Simulation summary

crystal, space group, system, method, remark, result, measured
monoclinic Cu₂SiS₃, No. 9, at p = 5 GPa, PBEsol+D3(BJ), -, calculated electronic band gap 1.51 eV, Cu2SiS3 (Cc) at ambient pressure: band gap 2.56 eV (powder)
V₂Ta₄C₃N₃, No. 156, with the lattice vectors of V₂W₄C₃N₃, GGA-PBEsol, -, elastic tensor component C33 920.6 GPa; elastic tensor component C44 188.2 GPa; isotropic Poisson ratio (VRH) 0.270; polycrystalline longitudinal sound velocity 7.348 km/s; isotropic aggregate VS 4.125 km/s; Debye temperature ΘD from the average sound velocity 640.5 K, -
H₃CdSCl₃, No. 6, -, DFT-LDA, doubtful, hole effective mass (harmonic mean over directions) 0.577 m₀, -
MgBi₂O₄, No. 12, at p = 6 GPa, GAM, -, hole effective mass (harmonic mean over directions) 0.908 m₀, -
La₂Au₆Al, No. 164, -, DFT-LDA, -, heat of formation -0.71 eV per atom, -
Pb₃ZnSe₃Te, No. 6, -, MACE-MPA-0 (machine-learned potential), -, volume 35.8 Å³ per atom, -
Zr2Cu3AgGe4, C222, -, DFT-LDA, -, density of states N(E) averaged over approximately EF ± 0.2 eV 0.353 states/eV per atom, -
KZnCoH6, P312, at 5 GPa, optB86b-vdW, -, calculated electronic band gap 1.50 eV, -
GaAl4AsSb4, Imm2, -, GGA-PBEsol, -, hole effective mass (harmonic mean over directions) 0.147 m₀, -
C6H18I2N2Pd, C2/m, -, DFT-LDA, doubtful: it includes the strain energy of another functional's geometry, heat of formation -0.35 eV per atom, -
YbBO3, R-3c, -, r²SCAN, -, strong optical absorption onset E_onset at 10 μm⁻¹ 7.173 eV; reflectivity R(λ = 589 nm) 8.086 %; real part of the complex refractive index at 589 nm 1.795; optical extinction coefficient at a wavelength of 589 nm 0.000; real part of the complex refractive index at 193 nm 2.161; optical extinction coefficient at a wavelength of 193 nm 0.013, "YbBO3 (phase not stated): refractive index 1.812 (at 589 nm, middle principal value)"
Mn3Pt2Fe3, R-3m, -, GGA-PBEsol, not the ground state, volume 12.6 Å³ per atom, -